DFT results

PBEsol run on Au₂Sc (I4/mmm) finished: atomic volume = 17.7 Å³/atom
MACE-MPA-0 (machine-learned potential) run on SnTi₃ (Cmcm), +2% (010) biaxial strain finished: atomic volume = 18.1 Å³/atom
PBEsol run on ZrSi2N4 (P21/m) finished: atomic volume = 12.4 Å³/atom
PBEsol run on DyIn₅Rh (P4/mmm) finished: atomic volume = 22.2 Å³/atom
PET-OMAD-S (machine-learned potential) run on C15 V₂Zr (Fd3̄m), -2.4% (001) biaxial strain finished: atomic volume = 15.8 Å³/atom [experiment: unstrained V2Zr (Fd-3m): volume 17.01 Å³/atom (diffraction)]
PET-OMat-S (machine-learned potential) run on SnWO5 (Pm), at 10 GPa finished: atomic volume = 12.9 Å³/atom
PBEsol run on ordered Sn₀.₅Ge₀.₂₅Si₀.₂₅O₂ (Cmm2) finished: atomic volume = 10.3 Å³/atom
PBEsol run on B₆La (Pm3̄m), 10 GPa finished: atomic volume = 9.6 Å³/atom [experiment: B6La (Pm-3m) at ambient pressure: volume 10.26 Å³/atom (diffraction)]